DFT results

Compound; Space group; System; observed; Method; Computed band-gap energy [eV]
CSi5; R32, no. 155; -; -; PBEsol0; 1.43
HfO2 (hafnia); Pmn21, no. 31; +1.12% [100]/[010] shear strain; unstrained HfO2 (monoclinic, P21/c): band gap 5.31 eV (powder, 300 K, diffuse reflectance); M06-2X; 8.53